Simulation summary

Cs2InH5 (cesium indium hydride) [P4/mmm, No. 123], uniaxial strain ∥ [110]: +2%, transverse dimensions constant by PBEsol → calculated E_gap 1.5 eV
WC-type zirconium monotelluride, uniaxial strain ε = -2.4% along [11-20] by PBEsol → volume per atom 23 A^3/atom; vs experimental value: unstrained ZrTe (P-6m2): volume = 23.63 Å³/atom (diffraction)